crystal; space group; case; functional; remark; result; measured
In2AlN3 (indium aluminum nitride); C2/m; -; r2SCAN+SOC; doubtful: it includes the strain energy of another functional's geometry; ΔHf -0.2 eV atom⁻¹; -
Mg3CdZn2O6 (magnesium cadmium zinc oxide); Cm; -; PBEsol+D3; -; V/N 13 Å³/atom; -
InGaSSe; -; sheet, in-plane uniaxial ε = +4.8%, ⊥ shortest lattice translation, other dimensions kept constant; DFT (PBE); doubtful; IP 6.1 eV; -
baddeleyite-type TaNO; -; -4.5% equibiaxial strain in (001); DFT (PBE); -; "unit-cell parameter a 4.783 Å; cell parameter along the b axis 4.838 Å; lattice constant c 5.398 Å; calculated density 11.31 g/cm^3; average nearest-neighbor distance ⟨dNN⟩ 1.976 Å; min. O–1NN distance 1.955 Å"; TaNO (baddeleyite (monoclinic), P21/c): a = 4.967, b = 5.035, c = 5.183 Å (300 K, powder XRD, on the paper's own axes)
Ca3Ag3P2Bi; P-6; -; PET-OMat-S (machine-learned potential); without LO-TO splitting; highest optical phonon frequency at Γ 221 1/cm; -
GaRu3C (gallium ruthenium carbide); Pm-3m; in the unit cell of ZrRu3C; DFT (PBE); -; "average nearest-neighbor distance ⟨dNN⟩ 2.213 Å; average Ga-site bond length (12 nearest neighbors) 2.891 Å"; -
Sr3SnSe (strontium tin selenide); P3m1; -; DFT (r2SCAN); -; calculated band-gap energy 0.8 eV; -
KCuH2O2; C2; -; PBE+D3(BJ); -; ΔHf -1.0 eV atom⁻¹; -
In3GaSe3S; P3m1; -2.4% biaxial strain in the (0001) plane; PBE+D3(BJ); -; out-of-plane strain ε⊥ for the (0001) orientation 1.625 %; -
geikielite (magnesium titanium trioxide); R-3; under an applied pressure of 3 GPa; DFT (PBEsol); -; V/N 10 Å³/atom; MgTiO3 (R-3) at ambient pressure: volume = 10.25 Å³/atom (diffraction)
WMoS4 (tungsten molybdenum sulfide); P-3m1; -; PBE+D3(BJ); -; ΔHf -1.0 eV atom⁻¹; -
KCuZrS3; Cmcm; -; LAK; doubtful: it includes the strain energy of another functional's geometry; ΔHf -1.5 eV atom⁻¹; -
HfMoN2; P-6m2; -; DFT (PBE); -; lowest zone-center optical phonon frequency (negative if imaginary) 148.0 1/cm; -
cubic perovskite BaRuO3; Pm-3m; -; AM05; doubtful; incompressibility 175 GPa; -
Na3AgO (sodium silver oxide); Pm-3m; -; MACE-MPA-0 (machine-learned potential); -; ΔHf -0.7 eV atom⁻¹; -
VOF3; P21/c; +1.5% biaxial strain in the (010) plane, other dimensions held; DFT-LDA; -; harmonic mean of the directional hole effective masses 6.401 mₑ; -
zincblende gallium monoarsenide; -; +3% strain applied along the [110] axis; bond-order (force field); without LO-TO splitting; highest optical phonon frequency at Γ 301 1/cm; unstrained GaAs (F-43m): highest zone-centre phonon = 269.1 cm⁻¹ (polycrystal, 295 K, micro-Raman)
Pb2ZrTiO6; Pmm2; -1% biaxial strain in the (001) plane; hybrid DFT (HSE06); -; calculated minimum vertical band gap 3.621 eV; -
TaAsO; P21/c; -; MACE-MPA-0 (machine-learned potential); -; lowest zone-center optical phonon frequency (negative if imaginary) 18.11 1/cm; -
Au2ClBr; I41md; -3.6% equibiaxial strain in (001); SCAN; -; calculated minimum vertical band gap 2.264 eV; -
ZrTa3Si4 (zirconium tantalum silicide); Pmm2; -; DFT (r2SCAN); -; density of states N(E) averaged over approximately EF ± 0.2 eV 0.392 states/eV per atom; -
B4N3P; Cm; -; HSE06@PBE; -; calculated minimum vertical band gap 2.944 eV; -
Ti-Mo-Cu compound Ti2Mo9Cu; C2/m; [100]–[001] shear strain: +2.25%; DFT (PBEsol); -; calculated band-gap energy 0.0 eV; -
BaCaCu2O4 (barium calcium copper oxide); Amm2; under an applied pressure of 8 GPa; WC; -; V/N 13 Å³/atom; -
CV2; P-3m1; under biaxial strain of +2.25% in the (0001) plane, other dimensions fixed; DFT (PBEsol); -; "density of states N(E) averaged over approximately EF ± 0.2 eV 0.597 states/eV per atom; avg. Fermi velocity vF 2.121 10⁵ m/s; energy difference ΔE with respect to the unstrained lattice 19.23 meV/atom; mean biaxial stress (tension positive) 12.22 GPa"; -
L11 NiCu; R-3m; -; DFT (r2SCAN); -; "density of states N(E) averaged over approximately EF ± 0.2 eV 0.800 states/eV per atom; avg. Fermi velocity vF 3.699 10⁵ m/s"; -
HfZrSi2O8; I-4m2; under biaxial strain of -4.5% in the (001) plane, other dimensions fixed; HSE06@PBE; -; calculated band-gap energy 7.4 eV; -
B20 RuGe; -; +2% equibiaxial strain in (111); SevenNet-0 (machine-learned potential); -; "energy difference ΔE with respect to the unstrained lattice 6.403 meV/atom; mean biaxial stress (tension positive) 3.675 GPa"; -
GaB2N3; Imm2; +1.6% biaxial strain in the (001) plane; DFT (PBEsol); -; "unit-cell parameter a 2.767 Å; cell parameter along the b axis 8.364 Å; lattice constant c 3.920 Å; calculated density 4.881 g/cm^3; average nearest-neighbor distance ⟨dNN⟩ 1.632 Å; min. N–1NN distance 1.579 Å"; -
Ni-Au-Sn-Bi compound NiAuSn6Bi2; C2; -0.75% equibiaxial strain in (010); PET-OMat-S (machine-learned potential); -; V/N 26 Å³/atom; -
Ba2FeMoSe6 (barium iron molybdenum selenide); I4/m; -; r2SCAN+rVV10; -; magnetic moment 0.6 μB per atom; -
MgZnSe2; R3m; -; DFT (PBEsol); -; static relative permittivity 9; -